DFT results

Na2ZnAc2S5 (space group P6_3mc) by r2SCAN+rVV10 => crystallographic density D_x 4.70 g/cm³, E_coh 4.50 eV atom⁻¹
Cu5ScS4 (space group Pm) by DFT (r2SCAN) => crystallographic density D_x 5.08 g/cm³, formation energy ΔE_cp relative to the most competing phases 49 meV per atom, E_coh 4.21 eV atom⁻¹
KPdAlCl6 (space group P-1) by hybrid DFT (HSE06) => theoretical energy gap 2.67 eV
HfNbCo2 (space group Fm-3m) by DFT (r2SCAN) => crystallographic density D_x 10.61 g/cm³, E_coh 5.80 eV atom⁻¹, density of states at the Fermi energy 0.827 per eV per atom
DyPtGe (space group Pnma) by DFT (PBE) => mean atomic volume 19.6 A^3/atom [measured: volume 19.21 Å³/atom (diffraction)]
Mg2Zr6Pt (space group I4/mmm) by PBEsol, harmonic => lowest zone-centre optic phonon wavenumber calculated with PBEsol (negative when imaginary) 40 cm⁻¹, highest Γ-point phonon frequency without LO-TO splitting (PBEsol) 218 cm⁻¹, lowest cell-doubling zone-boundary phonon frequency from PBEsol (imaginary frequencies given as negative) -57 cm⁻¹, most negative phonon frequency (PBEsol, 0 if no imaginary modes) -57 cm⁻¹, highest phonon frequency calculated with PBEsol 240 cm⁻¹
Bi2MnTe3I2 (space group R-3m) by DFT (r2SCAN) => magnetization μ_0M (r2SCAN) 0.21 T
MnFeO(PO4) (space group C2/c) by DFT (r2SCAN) => crystallographic density D_x 4.06 g/cm³, formation energy ΔE_cp relative to the most competing phases 23 meV per atom, E_coh 5.30 eV atom⁻¹, density of states at the Fermi energy 0.08 per eV per atom
Ti(SeO3)2 (space group P21/c) by hybrid DFT (HSE06) => theoretical smallest direct gap 4.03 eV
MgZrF6 (space group Pn-3) by DFT (r2SCAN) => magnetic moment 0.00 μ_B/atom
LiDyS2 (space group R-3m) by r2SCAN+rVV10 => mean atomic volume 20.2 A^3/atom
LaCrOTe2 (space group Pnma) by DFT (r2SCAN) => crystallographic density D_x 6.63 g/cm³, formation energy ΔE_cp relative to the most competing phases 19 meV per atom, E_coh 4.82 eV atom⁻¹
Ti3Pt3Al2 (space group P6_3/mcm) by DFT (r2SCAN) => E_f -0.97 eV atom⁻¹
Cs2CrO3 (space group Cmcm) by DFT (r2SCAN) => mean atomic volume 22.4 A^3/atom
K2CoH7 (space group P3m1) by DFT (r2SCAN) => mean atomic volume 11.8 A^3/atom
NiMo2S4 (space group P-1) by DFT (r2SCAN) => magnetic moment 0.00 μ_B/atom
Ba4Fe2S4I5 (space group I4/m) by hybrid DFT (HSE06) => theoretical smallest direct gap 2.47 eV
Cr3Te2Se2 (space group C2/m) by DFT (PBE) => mean atomic volume 21.3 A^3/atom
Ba2AlRuO6 (space group R-3m) by DFT (r2SCAN) => magnetic moment 0.00 μ_B/atom
RbFeO2 (space group I-4) by r2SCAN+U => mean atomic volume 16.5 A^3/atom [measured: RbFeO2 (Pbca): volume 16.86 Å³/atom (298 K, diffraction)]
vacancy-ordered double perovskite Rb2TeBr6 (space group Fm-3m) by rev-vdW-DF2 => mean atomic volume 34.4 A^3/atom
Gd3Zr2B10 (space group P6/mmm) by DFT (PBE) => largest site-resolved magnetic moment 6.93 Bohr magnetons, magnetization 0.00 T, spin polarization ratio at the Fermi energy (absolute value) 0.0 %, lowest energy among non-FM spin configurations, referenced to FM -9 meV per magnetic atom
WC-type VN by DFT (PBE) => mean atomic volume 8.6 A^3/atom [measured: VN (Fm-3m): volume 8.77 Å³/atom (diffraction)]
Ti3Co4Ge3 (space group Imm2) by DFT (r2SCAN) => magnetic moment 0.00 μ_B/atom